* CuPtSb [F-43m], neutral Cu vacancy, 24-atom cell, from the pure elements: r2SCAN ΔEf 0.24 eV
* Ti₃La₄O₁₂ [R3̄, no. 148], titanium-site indium (In_Ti) (site 2 of 2), 1 in 6: vdW-DF-cx net spin magnetic moment per cell 1 Bohr magnetons, largest atomic spin magnetic moment 0.249 Bohr magnetons
* Ti2GeN [R-3m], (11-20) surface, 7.5 Å film: LDA DOS within ~0.2 eV of EF 0.702 states/eV per atom
* ThNa₂As₂(101̄1) surface [P3̄m1, no. 164], 6.9 Å film: HSE06 electron affinity 2.53 eV
* NiVP [P6̄2m, no. 189], nickel-site copper (Cu_Ni), 1 in 9: rev-vdW-DF2 (remark: doubtful: it includes the strain energy of another functional's geometry) energy of substitution 1.15 eV
* HgCdSSe [Pmn2₁, no. 31], neutral antisite sulfur on the selenium sublattice (S_Se), 32-atom cell: HSE06 calculated largest Eg near the Fermi energy 0.915 eV, calculated energy separation between the highest filled and lowest empty states 0.915 eV
* GaAuSc [P6̄m2, no. 187], gallium-site mercury (Hg_Ga), 1 in 12: PBEsol (remark: doubtful) energy of substitution 0.80 eV
* SnAg₄La₅(101) surface [P4/mmm, no. 123], 14.6 Å film: vdW-DF3-opt1 DOS within ~0.2 eV of EF 1.025 states/eV per atom
* CuCo₂Ti₃ [P3̄m1, no. 164]: BEEF-vdW (remark: doubtful: it includes the strain energy of another functional's geometry) formation enthalpy -0.24 eV per atom
* Sr2Cu2CoO2S2 [I4/mmm]: MACE-MPA-0 (machine-learned potential) (remark: doubtful: it relaxed to a cell whose proportions differ from the given one's by over 8%) cell volume per atom 16.0 Å³/atom [experiment: volume = 15.68 Å³/atom (diffraction)]
* InCrSe₃ [Cmc2₁, no. 36]: SevenNet-0 (machine-learned potential) (remark: doubtful: it includes the strain energy of another functional's geometry) formation enthalpy -0.50 eV per atom
* LuCa₂SbO₆(112̄0) surface [R3̄, no. 148], 5.7 Å film: r2SCAN surface energy σ 1.28 J/m^2
* silicon(IV) oxide [P6₃22, no. 182], silicon-site rhenium (Re_Si), 8.33% Re: r2SCAN net spin magnetic moment per cell 1 Bohr magnetons
* AuLiS₂(100) surface [C2/m, no. 12], 13.4 Å film: HSE06 mean NN distance 2.390 Å, separation of the film's two opposite outermost atomic planes 11.85 Å
* HoSF(100) surface [P4/nmm, no. 129], 3.7 Å film: PBEsol total magnetic moment per atom 1.33 μ_B/atom
* ScBiS2 [C2/c], (010) surface, 5.5 Å film: HSE06 valence band maximum below the vacuum level 4.77 eV